[GGA-PBEsol] Hf₂ZrV₂O₁₀ (space group R3m) (remark: doubtful): maximum atom-resolved spin moment = 1.103 μ_B
[PBE+U] CaYCr2O6 (space group Pmn21): maximum atom-resolved spin moment = 2.610 μ_B
[GGA-PBE] MnZnSb₂O₇ (space group C2), +1.6% uniaxial strain along [010], other dimensions held: maximum atom-resolved spin moment = 4.422 μ_B, strain energy = 0.725 meV per atom, uniaxial stress (tension positive) = 1.172 GPa
[PBE+U] Ca₃NiTiO₆ (space group R3̄c): maximum atom-resolved spin moment = 1.760 μ_B
[r²SCAN] CrOCl, 2D sheet: maximum atom-resolved spin moment = 2.743 μ_B
[GGA-PBE] Y₃Fe₃Co₁₀C₂ (space group P6/mmm): maximum atom-resolved spin moment = 2.460 μ_B
[revPBE] CoBr₂, 2D sheet, +0.8% uniaxial strain along a shortest lattice vector: maximum atom-resolved spin moment = 2.484 μ_B, strain energy = -0.556 meV per atom, uniaxial membrane stress (negative in compression) = 0.213 N/m
[r²SCAN] Li₃Fe₂NiO₆ (space group C2/m): maximum atom-resolved spin moment = 4.020 μ_B
[PBE+U] Mn₃AlB₆O₁₅ (space group R3): maximum atom-resolved spin moment = 3.920 μ_B
[MS2] spinel CoCr₂O₄ (space group Fd3̄m): maximum atom-resolved spin moment = 2.776 μ_B
[r²SCAN] Na₂LiCrF₆ (space group Fm3̄m): maximum atom-resolved spin moment = 2.850 μ_B
[PBE+U] CuCr2O4 (space group Fd-3m): maximum atom-resolved spin moment = 2.930 μ_B; vs measured: CuCr2O4 (Fddd): ordered moment 2.61 μB (for Cr, 2 K, neutron powder diffraction)
[GGA-PBE] Lu₂Fe₉Ni₃Sb₇ (space group P6̄): maximum atom-resolved spin moment = 2.640 μ_B
[GGA-PBE] FeLa₂BiO₆ (space group R3̄): maximum atom-resolved spin moment = 4.123 μ_B
[r²SCAN] NaLi4VO4 (space group Pmmn): maximum atom-resolved spin moment = 1.790 μ_B
[GGA-PBE] Fe3Ga2C (space group P4132): maximum atom-resolved spin moment = 1.510 μ_B